Computed values

At the PBEsol level, the Ti-Co-Ir compound Ti2Co3Ir [R-3m] shows a volume of 12.6 Å³ per atom.

As measured, CaZrO3 (Pm-3m) has a volume of 12.99 Å³/atom (diffraction). At the vdW-DF level, calcium zirconate (CaZrO3) [Amm2] shows a volume of 14.8 Å³ per atom.